Crystal  Symmetry  Case  Method  Remark  Result  measured
A7 elemental antimony  -  +1% uniaxial strain along [11-20]  DFT-PBEsol  -  volume 29.9 Å³/atom  unstrained Sb (R-3m): volume = 30.14 Å³/atom (diffraction)
NaCs<sub>2</sub>SbCl<sub>6</sub> double perovskite  Fm-3m  -  DFT-PBEsol  -  volume 30.6 Å³/atom  -
γ-calcium orthosilicate  Pnma, orthorhombic  +1.2% biaxial strain in the (010) plane  rigid-ion Morse (force field)  -  volume 14.0 Å³/atom  unstrained Ca2SiO4 (Pnma): volume = 13.72 Å³/atom (diffraction)
NiAs-type platinum monobismuthide  -  at 3 GPa  rev-vdW-DF2  -  volume 23.4 Å³/atom  PtBi (P63/mmc) at ambient pressure: volume = 22.13 Å³/atom (diffraction)
SnCdO$_{2}$  P4mm, tetragonal  -  DFT (LDA)  -  volume 15.9 Å³/atom  -
Mg5Cd3Se8  P222  -  GLLB-SC  -  hole mass (harmonic mean over directions) 0.498 m_e  -
Cs$_{2}$Se$_{3}$  Cmc2$_{1}$, orthorhombic  -  HSE06@PBE  -  calculated band gap 1.46 eV  -
ordered Ca$_{0.75}$Sr$_{0.25}$  P6$_{3}$/mmc, hexagonal  -  DFT-PBEsol  -  density 1.984 g/cm³; mean distance to the nearest neighbour 3.889 Å; lattice constant a 7.853 Å; lattice constant c 6.517 Å; mean distance from the Ca site to its 12 nearest neighbours 3.945 Å  -
CuPt-ordered GaAs$_{0.5}$Sb$_{0.5}$  R3m, rhombohedral  +3% uniaxial strain along [0001], other dimensions held  LAK  -  calculated band gap 0.00 eV  unstrained GaAs0.5Sb0.5 (alloy, F-43m): band gap = 0.81 eV
ScCd$_{4}$  I4/m, tetragonal  -1% uniaxial strain along [001]  DFT-PBEsol  -  mean transverse strain 0.338 %  -
ordered AlSb$_{0.5}$As$_{0.5}$  P$\bar{4}$m2, tetragonal  -  PBE+D3(BJ)  without LO-TO splitting  top optical phonon 364 cm-1  -
TaS$_{2}$ (tantalum disulphide)  -  two-dimensional (2D) nanosheet, +2% biaxial strain in its plane  MS2  doubtful  energy relative to the unstrained cell 9.323 meV/atom  -
Nb$_{2}$Se$_{5}$  I4/mmm, tetragonal  -  RPBE  -  density of states within about 0.2 eV of the Fermi level 0.559 states/eV per atom  -
FeCoNi  I4mm  -  DFT-PBEsol  -  energy of formation 0.01 eV/atom  -
In2GaP3  I-4m2  on the lattice of In2GaAs3  HSE06+D3(BJ)  -  calculated smallest direct gap 0.687 eV  -
Ti2CO2  I4/mmm  -  DFT-r2SCAN  -  density of states within about 0.2 eV of the Fermi level 0.082 states/eV per atom  -
ordered In$_{0.375}$Al$_{0.625}$N  P3m1, trigonal  +3% uniaxial strain along [0001]  DFT-PBEsol  -  energy relative to the unstrained cell 9.629 meV/atom; uniaxial stress, positive in tension 8.639 GPa  -
α-anhydrous beryllium sulfate  -  -  DFT-PBEsol  without LO-TO splitting  top optical phonon 1114 cm-1  -
Ge$_{2}$BiSb$_{3}$Te$_{8}$  Cm, monoclinic  at 2 GPa  DFT-PBEsol  -  calculated band gap 0.00 eV  -
PdPBr  P212121  -0.5% biaxial strain in the (100) plane  DFT-PBE  -  energy relative to the unstrained cell 0.272 meV/atom; mean in-plane stress, positive in tension -0.378 GPa  -
BiSb$_{3}$S$_{6}$  -  two-dimensional (2D) nanosheet  DFT-PBE  doubtful  ionization energy 5.42 eV  -
Hf2VWMn4  R-3m  -  DFT-PBEsol  -  density of states within about 0.2 eV of the Fermi level 0.616 states/eV per atom; spin polarisation near the Fermi level -19.86 %; largest spin moment on one atom 0.188 μB  -
ordered AlTa$_{0.5}$Nb$_{0.5}$O$_{4}$  Cm, monoclinic  +2.4% biaxial strain in the (001) plane  DFT-PBEsol  -  calculated band gap 3.62 eV  -
Ag$_{5}$CuBi$_{2}$  Pmm2, orthorhombic  -  DFT (LDA)  -  volume 18.8 Å³/atom  -
ordered Na$_{0.25}$Li$_{0.75}$H$_{2}$N  C2, monoclinic  -  DFT-PBEsol  -  volume 8.8 Å³/atom  -
ordered PbHf$_{0.5}$Ti$_{0.5}$O$_{3}$  Pmm2, orthorhombic  -  DFT-PBE  -  calculated band gap 2.41 eV  -
Ag2CuSn  P21/m  -  DFT-r2SCAN  -  density of states within about 0.2 eV of the Fermi level 0.242 states/eV per atom  -
InN (indium mononitride)  -  +1.5% uniaxial strain along [0001]  vdW-DF-cx  -  lowest optical phonon at the zone centre (negative if imaginary) 80.41 cm⁻¹  -
PbSnSTe  C2/m, monoclinic  -  DFT-HSE06  -  calculated smallest direct gap 0.500 eV  -
cubic rhenium(VI) oxide  Pm$\bar{3}$m, cubic  at 15 GPa  revPBE  doubtful  density of states within about 0.2 eV of the Fermi level 0.208 states/eV per atom  -
ordered InP$_{0.5}$As$_{0.5}$  Cm, monoclinic  -1% uniaxial strain along [100]  DFT-PBE  -  lattice constant a 22.09 Å; lattice constant b 4.313 Å; lattice constant c 7.426 Å; density 4.996 g/cm³; mean distance to the nearest neighbour 2.607 Å; shortest distance from P to its first shell of neighbours 2.575 Å  -
Zn3Pb5O8  P4mm  -  MACE-MPA-0+D3(BJ) (machine-learned potential)  -  energy of formation -1.22 eV/atom  -